DFT results

Within HSE06, Pd2TeSeS2 (space group P1) (-0.5% biaxial strain in the (001) plane) is found to have a theoretical smallest direct gap of 1.625 eV. When GeSe (Pnma) is measured, the smallest direct gap is 1.15 eV (single crystal, room-temperature absorption). alpha-GeSe was studied in DD-RSH-CAM, where its theoretical smallest direct gap equals 1.311 eV. In2Mg2S3Te2 (space group P-3m1) was studied in vdW-DF3-opt1, where its theoretical smallest direct gap equals 1.434 eV. Al7PSb6 (space group I-4m2) was studied in CAM-B3LYP (remark: doubtful: the k-mesh, or the interpolation on it, may be too coarse), where its theoretical smallest direct gap equals 5.982 eV. Within HSE06+D3(BJ), NbNO2F6 (space group C2/m) (pressure: 0.5 GPa) is found to have a theoretical smallest direct gap of 6.017 eV. Experimentally, unstrained SiO2 (P42/mnm) has an optical gap of 8.75 eV (single crystal, 290 K, optical absorption threshold). SiO2 (space group Cc) (+4.5% shear, axes [010] and [001]) was studied in HSE06, where its theoretical smallest direct gap equals 7.406 eV, its energy relative to the unstrained cell equals 2.678 meV/atom and its shear stress equals 1.239 GPa. Within HSE06, Cu3P (space group Pm-3m) is found to have a theoretical smallest direct gap of 1.442 eV. Experimentally, unstrained InSe (P-6m2) has a band gap of 1.31 eV (4 K, near-band-edge photoluminescence peak). ε-InSe (space group P-6m2) (+1.2% uniaxial strain along [11-20]) was studied in rev-vdW-DF2 (remark: doubtful: the gap is so narrow that the bands may be crossed or inverted), where its theoretical smallest direct gap equals 0.069 eV. Ruddlesden-Popper TiSr2O4 ((001)-plane biaxial strain: +1.5%, cell clamped out of plane) was studied in LDA, where its theoretical smallest direct gap equals 2.065 eV. CaH2S2 (space group P-3m1) (lattice parameters set to SrH2S2 values) was studied in LDA, where its theoretical smallest direct gap equals 3.223 eV. Within GW (G0W0@r2SCAN), C2H6Zn (space group P21/c) (pressure: 2 GPa) is found to have a theoretical smallest direct gap of 6.680 eV. Within HSE06, Hf2Pd2GaBi (space group P-4m2) is found to have a theoretical smallest direct gap of 0.434 eV. Within revTPSS, ScSbGa2O6 (space group R3) (lattice parameters set to ScSbIn2O6 values) is found to have a theoretical smallest direct gap of 2.282 eV. As measured, KTaO3 (Pm-3m) has a smallest direct gap of 4.15 eV (295 K, spectroscopic ellipsometry). KTaO3 (space group Pm-3m) was studied in DD-PBE0, where its theoretical smallest direct gap equals 4.294 eV. Within PBEsol, CS2 (space group R-3c) is found to have a theoretical smallest direct gap of 2.941 eV. ordered In0.25Al0.75P (space group Amm2) ((100) biaxial strain, ε = +2%) was studied in r2SCAN0, where its theoretical smallest direct gap equals 2.877 eV. Within HSE06, Ni2Y2O7 (space group Fd-3m) is found to have a theoretical smallest direct gap of 1.876 eV, a shear modulus (Hill average) of 125.9 GPa, a Young's modulus (Hill average) of 315.8 GPa, an elastic constant C11 of 362.7 GPa, an elastic constant C12 of 139.4 GPa and an elastic constant C44 of 136.5 GPa. Within PBEsol, C16H30Si2 (space group P-1) (at 0.5 GPa) is found to have a theoretical smallest direct gap of 3.668 eV. Within evGW0@r2SCAN, ZnAg2GeS2Se2 (space group Fmm2) (lattice parameters set to Ag2CdGeS2Se2 values) is found to have a theoretical smallest direct gap of 0.875 eV. Within r2SCANh, ordered ZrAuAl0.25Ga0.75 (space group P-43m) (uniaxial strain ε = +3% along [001]) is found to have a theoretical smallest direct gap of 1.064 eV and a median energy of the optical transitions of 3.115 eV. When Ga2S3 (Cc) is measured, the band gap is 3.05 eV (monoclinic, single crystal, 300 K, thermoreflectance). Within HSEsol, α′-Ga2S3 (space group Cc) is found to have a theoretical smallest direct gap of 2.880 eV. Within HSE06+D3, Ge10H16O5 (space group P1) (at 2 GPa) is found to have a theoretical smallest direct gap of 4.130 eV. In experiments on unstrained MgTe (F-43m), the band gap is 3.5 eV (quoted in the Experimental column of Table 1). Within LDA, MgTe (space group F-43m) (uniaxial strain ε = -3% along [111]) is found to have a theoretical smallest direct gap of 2.250 eV. Within rev-vdW-DF2, TaNO2F6 (space group C2/m) (pressure: 1 GPa) is found to have a theoretical smallest direct gap of 3.589 eV. Ba2KO6I (space group R-3) (uniaxial strain ε = +1.6% along [11-20]) was studied in LDA (remark: doubtful: the cells may differ in a second way, such as a distortion that only some of them made, so their differences needn't come from the stated change), where its theoretical smallest direct gap equals 3.242 eV. In3Se2S (space group P3m1) (pressure: 3 GPa) was studied in r2SCAN+D3(BJ), where its theoretical smallest direct gap equals 1.015 eV. V2FeBaAgNaO8 (space group P3m1) ((0001) biaxial strain, ε = +2%) was studied in HSE06 (remark: doubtful: a missing or small moment may come from starting with too little spin, or none), where its theoretical smallest direct gap equals 3.321 eV. C14H12N2O4 (space group P-1) was studied in SCAN0, where its theoretical smallest direct gap equals 4.848 eV. monoclinic AgCNS was studied in PBEsol (remark: doubtful: it relaxed to a cell whose proportions differ from the given one's by over 8%), where its theoretical smallest direct gap equals 2.513 eV. Experimentally, Se (P3221) at ambient pressure has a smallest direct gap of 1.95 eV (at an unstated temperature). cyclohexaselenium (Se) (pressure: 3 GPa) was studied in DD-r2SCANH, where its theoretical smallest direct gap equals 1.845 eV. ordered Rb2Zr0.5Ti0.5Bi2 (space group I222) was studied in LDA (remark: doubtful: the gap is so narrow that the bands may be crossed or inverted), where its theoretical smallest direct gap equals 0.141 eV. Within GW (G0W0@HSE06), HfSn2F8 (space group C2/m) ((001)-plane biaxial strain: +1.5%, cell clamped out of plane) is found to have a theoretical smallest direct gap of 7.131 eV.